[an optimally tuned hybrid with spin-orbit coupling] wulfenite (PbMoO4) (I41/a), on the r2SCAN structure: calculated minimum direct energy gap = 4.10 eV
[PET-OMat, Reuss's bound at 300 K, on a structure that the potential relaxed and DFT didn't] Cr2GaC (No. 194): compression modulus = 146 GPa [expt.: bulk modulus = 188 GPa (MAX phase)]
[revPBE] CePt (No. 63): mean atomic volume = 24.2 A^3/atom [expt.: volume = 23.78 Å³/atom (diffraction)]
[DFT-r2SCAN] alpha-Mg3Bi2: compression modulus = 41 GPa [expt.: bulk modulus = 37 GPa (trigonal CaAl2Si2-type, 300 K, equation of state fit to powder XRD)]